Simulation summary

Ta$_5$AgIn$_4$ [P4/mmm]
functional: r2SCAN
lattice constant a: 2.919 Å
lattice constant c: 22.24 Å
density: 12.89 g/cm³
mean distance to the nearest neighbour: 2.919 Å
shortest distance from Ag to its first shell of neighbours: 2.919 Å
longest distance from Ag to its first shell of neighbours: 2.931 Å

C6H18AlCl3N2 [Pnma]
functional: HSE06+D3
lattice constant a: 9.437 Å
lattice constant b: 9.888 Å
lattice constant c: 12.83 Å
density: 1.396 g/cm³
mean distance to the nearest neighbour: 1.259 Å
shortest distance from Al to its first shell of neighbours: 2.165 Å
experimental value: a = 9.645, b = 9.994, c = 12.918 Å (203 K, diffraction, on the paper's own axes)

In4AlAsSb4 [R3m], -1.5% biaxial strain in the (0001) plane
functional: r2SCAN
lattice constant a: 4.458 Å
lattice constant c: 55.74 Å
density: 5.444 g/cm³
mean distance to the nearest neighbour: 2.700 Å
shortest distance from As to its first shell of neighbours: 2.458 Å
longest distance from As to its first shell of neighbours: 2.701 Å

D019 WIr$_3$
functional: r2SCAN
lattice constant a: 5.520 Å
lattice constant c: 4.404 Å
density: 21.73 g/cm³
mean distance to the nearest neighbour: 2.717 Å
shortest distance from Ir to its first shell of neighbours: 2.717 Å
longest distance from Ir to its first shell of neighbours: 2.765 Å
experimental value: a = 5.499, c = 4.394 Å (powder, time-of-flight neutron diffraction)